Simulation summary

r²SCAN run on CdHgCa2S4 [P3m1] finished: lowest zone-center optical phonon frequency (negative if imaginary) = 16.05 cm-1
MACE-MPA-0 (machine-learned potential) run on Y4MgZnS8 [F-43m] finished: atomic volume = 24.5 Å^3/atom
GGA-PBEsol run on BiScO3 [P4mm], at a pressure of 4 GPa finished: unit cell dimension a = 3.786 Å, c = 4.762 Å, ρ_calc = 7.345 g/cc, avg. NN distance r_NN = 2.045 Å, d_min(Sc–first shell) = 1.929 Å, d_max from Sc to its first coordination shell = 2.030 Å
optB86b-vdW run on HfSn2O6 [P-3m1] (remark: doubtful: it includes the strain energy of another functional's geometry) finished: E_form = -2.33 eV/atom
GGA-PBEsol run on PbBiInTe4 [I-4m2] finished: E_form = -0.13 eV/atom
PBE+U run on Li2MnTi3O8 [R-3m] finished: theoretical k-mesh bandgap (can be wider than the actual bandgap, values under 0.1 eV given as 0) = 1.16 eV
optB86b-vdW run on InAlO3 [Pm-3m] finished: atomic volume = 10.1 Å^3/atom
LDA run on InGaTe2, two-dimensional (2D) nanosheet finished: average in-plane Young's modulus of the sheet = 53.14 N/m
GGA-PBEsol run on ScInAlN3 [C2/m] (remark: without LO-TO splitting) finished: top zone-centre optical mode = 661 cm-1
CHGNet 0.3.0 (machine-learned potential) run on K2BaSi4 [Ima2], +1.6% uniaxial strain along [010] finished: E_strain = 0.226 meV/atom, σ (uniaxial, tension positive) = 0.148 GPa
LDA run on AgCuIn2 [P4mm] finished: atomic volume = 18.6 Å^3/atom
GGA-PBE run on Zr2SSe3, sheet (remark: doubtful) finished: average electron effective mass = 0.41 m_0
GGA-PBE run on Sc3In2Al3N8 [Cm] (remark: doubtful) finished: average electron effective mass = 1.49 m_0
GGA-PBE run on ScCuMn2S4 [P4/mmm], at 4 GPa finished: theoretical energy gap = 0.00 eV
HSE run on rutile TiO2, +0.5% equibiaxial strain in (001) finished: theoretical E_g^dir = 3.388 eV; vs observed: unstrained TiO2 (rutile, P42/mnm): smallest direct gap = 3.2 eV
GGA-PBEsol run on InGa2AlO6 [R3], -4.5% equibiaxial strain in (0001) finished: average electron effective mass = 0.27 m_0
r²SCAN run on BaTa3O6 [R3m] finished: atomic volume = 12.4 Å^3/atom
revPBE+D3(BJ) run on Na5SrCaP3 [I-4m2] (remark: doubtful: it includes the strain energy of another functional's geometry) finished: E_form = -0.54 eV/atom
SCAN run on InB5N6 [P-62m], at 6 GPa finished: theoretical energy gap = 2.04 eV
rev-vdW-DF2 run on MoSeTe [P-6m2], [11-20], [1-100] shear strain component = +5.4% finished: avg. NN distance r_NN = 2.623 Å, d_min(Mo–first shell) = 2.543 Å, d_max from Mo to its first coordination shell = 2.735 Å
r2SCAN+D3(BJ) run on Sn3C2Ge [I-4m2], [110] axis strained by +1.5%, remaining dimensions unchanged (remark: doubtful) finished: density of states N(E) averaged over approximately E_F ± 0.2 eV = 0.071 states/eV per atom
GGA-PBEsol run on Ti4V3N7 [C2/m], +2% [100] uniaxial strain finished: density of states N(E) averaged over approximately E_F ± 0.4 eV = 0.501 states/eV per atom, E_strain = 4.488 meV/atom, σ (uniaxial, tension positive) = 7.836 GPa
GGA-PBEsol run on BaSnZr2O6 [Pmm2], (001) biaxial strain, ε_∥ = +1%, ε_⊥ = 0 finished: E_strain = 2.862 meV/atom, average in-plane stress (tensile positive) = 3.087 GPa
GGA-PBEsol run on YBO3 [Pm-3m] finished: atomic volume = 8.2 Å^3/atom; vs observed: YBO3 (Cmcm): volume = 10.89 Å³/atom (diffraction)